First-principles data

1. Li3As in Fm-3m, neutral Li vacancy (next to 8 Li), 64-atom cell: PW91 calculated largest energy gap near the Fermi level 1.257 eV, calculated energy of the lowest unoccupied state relative to the highest occupied state 0.000 eV
2. BaSr2Sn3O9 in P-3m1: PBE+D3(BJ) effective mass of electrons 0.13 m_e
3. Cu2InAl3 in Fmm2, No. 42, (110) slab, thickness t = 6.5 Å: WC (remark: doubtful: it includes the strain energy of another functional's geometry) surface formation energy 1.2 J m⁻²
4. V2ZnAl in P4/mmm, (110) surface, 9.1 Å film: PBE electronic density of states near the Fermi level (within about 0.2 eV) 0.800 states/eV per atom
5. SnPb2Si in P3m1: PET-OMAD-S (machine-learned potential) volume 34 Å^3/atom
6. PtNiGeSi in Pmn2_1, No. 31, (100) slab, thickness t = 7.1 Å: PBE mean nearest-neighbour distance 2.354 Å, vertical distance between the film's topmost and bottommost nuclei 5.481 Å, closest atom–atom distance 2.272 Å
7. Cu2InGaO4 in P-3m1, No. 164, (10-10) slab, thickness t = 13.6 Å: PBE (remark: doubtful: it includes the strain energy of another functional's geometry) surface formation energy 0.6 J m⁻²
8. Zr2V3Zn in R-3m: LDA calculated bandgap energy 0.0 eV
9. AgAuS in Cmcm, No. 63, (100) slab, thickness t = 6.7 Å: WC VBM depth below vacuum 5.2 eV
10. anti-litharge CuI, nanosheet, number of layers: 1: GLLB-SC effective mass of electrons 0.39 m_e
11. WN in P63mc: r2SCAN volume 12 Å^3/atom [measured: WN (P-6m2): volume = 10.23 Å³/atom (diffraction)]
12. Sc2ZnGeO6 in R3, No. 146, F_O defect (4-fold site), 2.38% F substitution: PBE lattice parameter a 5.252 Å, cell length c 14.39 Å, ⟨dNN⟩ (dopant site, 4-fold coordination) 2.293 Å, volumetric strain based on volume per atom -0.729 %